DFT results

With PET-MAD-S 1.6 (machine-learned potential), we obtain for In2Ge2Ga2TeSe5 in Amm2 an enthalpy of formation of -0.33 eV atom⁻¹.
Calculations on ZrHfGe$_{2}$As$_{2}$ in P4mm with PBEsol yield a lowest Γ-point phonon frequency excluding acoustic modes (imaginary reported as negative) of 86.10 cm-1.
Calculations on TlCsO$_{2}$ in R-3m (biaxially strained by -2.25% in the (0001) plane, cell otherwise fixed) with SevenNet-0 (machine-learned potential) yield an energy relative to the unstrained structure of 9.595 meV atom⁻¹ and a mean in-plane stress (negative in compression) of -3.784 GPa.
Calculations on MgCd3Se2S2 in Cmm2 with PBEsol yield an enthalpy of formation of -0.76 eV atom⁻¹.
With PBEsol, we obtain for spinel ZnGa2O4 in Fd-3m (remark: without LO-TO splitting) a highest optical phonon frequency at Γ of 684 cm-1. As measured, it has a highest zone-centre phonon of 706 cm⁻¹ (powder, Raman).
Calculations on HgPbS$_{2}$ in P3m1 with SevenNet-0 (machine-learned potential) yield a mean atomic volume of 31.2 A^3/atom.
With r²SCAN+D3(BJ)-ATM, we obtain for Sr$_{4}$SbBiO in I4mm a mean atomic volume of 30.9 A^3/atom.
With GFN1-xTB (tight binding), we obtain for zinc-blende gallium mononitride (biaxial ε$_{∥}$ = +1.2%, (110) plane) a mean atomic volume of 13.1 A^3/atom. As measured, unstrained GaN (P63mc) has a volume of 11.52 Å³/atom (diffraction).
Calculations on Rb2Te5 in C2/m with PBEsol (remark: without LO-TO splitting) yield a highest optical phonon frequency at Γ of 148 cm-1.
Calculations on ordered Ta$_{0.25}$Nb$_{0.75}$Pd in I4/mmm with r²SCAN+D3(BJ)-ATM+SOC yield a density of electronic states g(E) within roughly 0.4 eV on either side of the Fermi level of 0.711 states/eV per atom and an enthalpy of mixing ΔH$_{mix}$ from the P4/mmm end members NbPd and TaPd of -1.528 meV atom⁻¹.
With r²SCAN+rVV10, we obtain for Ga$_{2}$Co in P4/mmm (biaxially strained by +2% in the (110) plane, cell otherwise fixed) a density of electronic states g(E) within roughly 0.2 eV on either side of the Fermi level of 0.524 states/eV per atom, an average electron speed at the Fermi level of 5.403 10⁵ m/s, an intraband plasma frequency ω$_{p}$ (isotropic average) of 5.785 eV, an orientation-averaged ρλ product of 9.612 10⁻¹⁶ Ω m², an energy relative to the unstrained structure of 11.91 meV atom⁻¹ and a mean in-plane stress (negative in compression) of 6.244 GPa.
Calculations on ZnV$_{3}$ in P4/mmm with LDA (remark: without LO-TO splitting) yield a highest optical phonon frequency at Γ of 316 cm-1.
Calculations on Ca2SeTe in R3m with PBEsol yield a lowest Γ-point phonon frequency excluding acoustic modes (imaginary reported as negative) of 26.68 cm-1, a mean phonon thermal conductivity κ$_{ph}$ at a temperature of 300 K of 1.771 W/mK, a κ$_{L}$ perpendicular to c at 300 K of 2.051 W/mK, a κ$_{L}$ along the c axis at 300 K of 1.210 W/mK and an average κ$_{L}$ at 300 K (isotopically pure) of 1.788 W/mK.
With PBEsol+DMFT, we obtain for Co$_{2}$Mo in Immm (biaxial ε$_{∥}$ = +3%, (001) plane) a max. long-lived d moment (PM state) of 0.474 Bohr magnetons, a maximum short-time (τ = 0) d-shell moment of 1.783 Bohr magnetons and a quasi-particle mass in units of the bare band mass of 1.770.
Calculations on ordered Sn$_{0.25}$Si$_{0.375}$Ge$_{0.375}$ in Pm with AM05 (remark: doubtful: it includes the strain energy of another functional's geometry) yield an enthalpy of formation of 0.09 eV atom⁻¹.
With MACE-MPA-0 (machine-learned potential), we obtain for Nb8AgPd3 in C2/m a mean atomic volume of 17.2 A^3/atom.